GGA-PBEsol gives tetragonal BaCuRuAs2 (I-4m2) (ε_[001] = +1%, uniaxial) a density of states within about 0.2 eV of the Fermi energy of 0.738 states/eV per atom.
r²SCAN predicts that trigonal ordered In0.5Al0.5Sb (P3m1) has a lowest optical phonon frequency at Γ (imaginary shown as negative) of 40.18 cm-1.
PET-OMat-S (machine-learned potential) predicts that AuAg3In3Ga (Amm2) has a lowest optical phonon frequency at Γ (imaginary shown as negative) of 24.94 cm-1.
MACE-MPA-0 (machine-learned potential) predicts that InGa2AlO6 (Cm) has a volume per atom of 11.6 Å³/atom.
r²SCAN gives cubic Ba4MoMn3O12 (Im-3m) a highest spin magnetic moment among all atomic sites of 3.550 Bohr magnetons.
Measurements on GaSe (phase not stated) find a hole mass of 0.5 m_e (density-of-states, approximate value, p-type, Hall constant). r²SCAN gives γ-GaSe a harmonic mean of the directional hole effective masses of 0.317 m₀.
GGA-PBE predicts that SrCaMoWO8 (I-4) (+3% biaxial strain in the (001) plane) has a strain energy of 8.708 meV per atom and a half-trace of the in-plane stress tensor (compression negative) of 3.155 GPa.
r²SCAN predicts that cubic Pd3In (Pm-3m) has a calculated bandgap energy of 0.00 eV.
LAK gives tetragonal PbTi2SnO6 (P4mm) an enthalpy of formation of -2.62 eV atom⁻¹.
GFN1-xTB (tight binding) gives spinel MgGa2O4 (Fd-3m) (biaxial ε∥ = -2%, (001) plane) a strain energy of 2.669 meV per atom and a half-trace of the in-plane stress tensor (compression negative) of -2.003 GPa.
In experiments on S (Fddd), the volume is 25.76 Å³/atom (298 K, diffraction). PBE+D3(BJ) gives trigonal S (P3121) a volume per atom of 23.8 Å³/atom.
GGA-PBEsol gives L12 Au3Ag (Pm-3m) an enthalpy of formation of -0.05 eV atom⁻¹.